First-principles data

formula; space group; case; functional; volume [A^3/atom]; lab value
TaWCr2P4; Amm2, #38; P = 6 GPa; GGA-PBEsol; 13.1; -
rock-salt TaC; -; -; GGA-PBEsol; 11.0; volume 11.04 Å³/atom (diffraction)
InGa3Al2N6; Cm; -; MACE-MPA-0 (machine-learned potential); 12.0; -
YReOs2Si2; Cmmm, #65; -; optB88-vdW; 16.7; -